TlMnF3 (Pm-3m): theory against experiment

Lattice constant a. Calculations give 4.229 Å with DFT-r2SCAN and 4.207 Å with DFT-PBEsol. Measurements give 4.253 Å (293 K, powder X-ray diffraction).

Density. Calculations give 6.94 g/cm³ with DFT-r2SCAN, 6.88 g/cm³ with r²SCAN+U, 6.74 g/cm³ with DFT-HSE06 and 7.052 g/cm³ with DFT-PBEsol. Measurements give 6.79 g/cm³ (cubic perovskite).

Néel temperature. Calculations give 66 K with r²SCAN+U and 66 K with r²SCAN+U fit to orders, Monte Carlo. In the lab it is 76 K (cubic perovskite, magnetostriction temperature dependence), 77 K (cubic) and 76.5 K.

Curie-Weiss temperature. Calculations give -106 K with r²SCAN+U and -106 K with r²SCAN+U fit to orders. In the lab it is -138 K (cubic perovskite, magnetic susceptibility) and -125 K (cubic).